Simulation summary

compound  symmetry  system  theory  remark  result  experiment
B2SbP  #115  -  HSE06@PBE  -  calculated electronic band gap 1.17 eV  -
WMoN2  #156  carbon dopant on a nitrogen site (C_N) (site 2 of 4), 1 of 16 replaced  DFT (PBE)  -  a 2.862 Å; unit-cell parameter c 11.51 Å; mean dopant-site bond length (CN = 6) 2.172 Å; atomic volume change ΔΩ/Ω0 0.186 %  -
In2TeSe  #160  -  PET-OMAD-S+D3(BJ) (machine-learned potential)  -  cell volume per atom 29.9 Å^3/atom  -
(110) BN surface  #216  7.7 Å thick film  DFT (LDA)  doubtful: it includes the strain energy of another functional's geometry  surface energy per unit area 3.43 J/m^2  -
Sn3N4  #141  indium dopant on a tin site (In_Sn) (4-fold site), 1 of 12 replaced  DFT (PBEsol)  -  calculated electronic gap between occupied and empty levels 0.000 eV  -
BaSrSbVO6  #6  -  DFT (r2SCAN)  doubtful: it includes the strain energy of another functional's geometry  heat of formation -2.46 eV/atom  -
ReW3S6Se2  #8  -  PBE+D3(BJ)  -  a 12.44 Å; b 3.166 Å; unit-cell parameter c 10.95 Å; lattice parameter β (conventional cell) 98.32 °  -
rock-salt CsCl  #225  sulfur dopant on a chlorine site (S_Cl), 1 of 16 replaced  PW91  -  total magnetic moment per cell 1 μ_B; largest local magnetic moment (spin contribution) 0.492 μ_B  -
AlIn3N4  #6  -  PET-OMAD-S (machine-learned potential)  -  heat of formation -0.34 eV/atom  -
TaSe2  -  freestanding sheet  DFT (r2SCAN)  doubtful  N(E) within ~0.4 eV of EF 0.626 states/eV per atom  -
(001) Si-I surface  -  16.3 Å film with H-terminated surfaces  DFT (PBEsol)  -  surface energy γ relative to the bulk crystal and gas-phase H2 0.492 J/m^2  -
(11-20) ZnCdSe2 surface  #160  10.3 Å thick film  HSE06@PBE  -  calculated minimum direct band gap 2.339 eV  bulk ZnCdSe2 (alloy, F-43m): band gap = 2.1 eV (experimental value quoted from Adachi's 2009 compilation)